Simulation summary

| formula | space group | case | method | remark | result | measured |
|---|---|---|---|---|---|---|
| HfSeTe | P3m1 | sheet, 3 layers | PW91 | - | density of states within about 0.2 eV of the Fermi level 0.217 states/eV per atom | - |
| Bi2Sb4Te9 | C2/m | free-standing 2D crystal, 2 layers | PBEsol+D3 | - | hole mass (harmonic mean over directions) 0.267 m_e | - |
| B20 manganese monosilicide(001) surface | - | 8.9 Å film | DFT (PBEsol) | - | work function 4.34 eV | - |
| GeSiO4 | P-421m | point defect Ga_Ge, 1 in 4 | PBE+D3(BJ) | doubtful: it includes the strain energy of another functional's geometry | substitution energy 1.25 eV | - |
| VPtSi(110) surface | F-43m | 8.1 Å film | DFT-LDA | - | density of states within about 0.2 eV of the Fermi level 0.946 states/eV per atom; spin polarisation near the Fermi level 20.75 %; largest spin moment on one atom 1.640 μB | - |
| beta-germanium nitride(0001) surface | - | 7.8 Å film | HSE06@PBE | - | ionization energy 6.78 eV | - |
| ilmenite-type cadmium metastannate(0001) surface | - | 5.0 Å film | DFT (PBEsol) | - | surface energy 0.58 J/m2 | - |
| Si7C | Cm | - | DFT (PBEsol) | - | density of states within about 0.4 eV of the Fermi level 0.104 states/eV per atom; energy of mixing from Si and C in the C2/m structure 145.8 meV/atom | - |
| ZrMoS4 | P-6m2 | Br substituting for S (next to 3 Mo), 1 in 16 | r2SCAN+D3(BJ) | - | lattice constant a 3.382 Å; lattice constant c 12.29 Å; mean distance from the doped site to its 3 nearest neighbours 2.640 Å; change in volume per atom 1.379 % | - |
| orthorhombic magnesium silicon nitride(010) surface | Pna21 | 9.7 Å film | hybrid DFT (HSE06) | - | electron affinity 2.22 eV | - |
| VSnS4 | C2/m | - | r2SCAN+D3(BJ) | - | net moment 0.17 μB/atom | - |
| Sr2TiMnO6 | P4/mmm | - | DFT (PBEsol) | not the ground state | largest spin moment on one atom 2.570 μB | - |
| In2Al5AsSb3P3 | Cm | - | DFT (PBEsol) | - | volume 25.4 Å³/atom | - |
| In5GaAsN5 | Cm | - | MACE-MPA-0 (machine-learned potential) | - | volume 17.1 Å³/atom | - |
| InGaS3(10-10) surface | R32 | 7.3 Å film | HSE06@PBE | - | calculated smallest direct gap 2.453 eV | bulk InGaS3 (P61): band gap 2.73 eV (imaging spectroscopic ellipsometry) |
| InAl4GaN6 | Cm | - | HSE06@PBE | - | calculated band gap 3.58 eV | - |
| TiSiC2 | Cm | P substituting for C (site 3 of 10), 1 in 20 | DFT (r2SCAN) | - | lattice constant a 26.88 Å; lattice constant b 3.211 Å; lattice constant c 5.590 Å; mean distance from the doped site to its 4 nearest neighbours 2.257 Å; change in volume per atom 2.765 % | - |
| Fe2CoNi(110) surface | P4/mmm | 6.1 Å film | DFT (PBEsol) | - | mean distance to the nearest neighbour 2.377 Å; distance between the film's outermost nuclei 4.131 Å; shortest distance between two atoms 2.324 Å | - |
| beta-indium monoselenide | P63/mmc | neutral point defect Vac_In, 32-atom cell, Se-rich | DFT (PBE) | doubtful: it includes the strain energy of another functional's geometry | defect formation energy 1.15 eV | - |
| Li2TaNbO6 | R3 | Re substituting for Ta, 1 in 4 | WC | doubtful: it includes the strain energy of another functional's geometry | substitution energy 5.63 eV | - |
| KLiAu2S2(010) surface | Amm2 | 5.9 Å film | HSE06@PBE | doubtful: the cells may differ in a second way, such as a distortion that only some of them made, so their differences needn't come from the stated change | calculated band gap 2.92 eV | - |
| cobalt(III) oxide | R-3c | - | DFT (r2SCAN) | doubtful: it includes the strain energy of another functional's geometry | energy of formation -1.33 eV/atom | - |
| WSTe | P-3m1 | under -2.25% of biaxial strain in the (0001) plane (on the ordered crystal's own axes) | hybrid DFT (HSE06) | - | calculated widest gap near the Fermi level 0.750 eV; calculated gap between filled and empty levels 0.750 eV | - |
| Co8GeSi7 | R3 | point defect Pt_Co (site 4 of 4), 1 in 16 | DFT (PBEsol) | - | lattice constant a 6.264 Å; lattice constant c 15.45 Å; mean distance from the doped site to its 13 nearest neighbours 2.601 Å; change in volume per atom 2.019 % | - |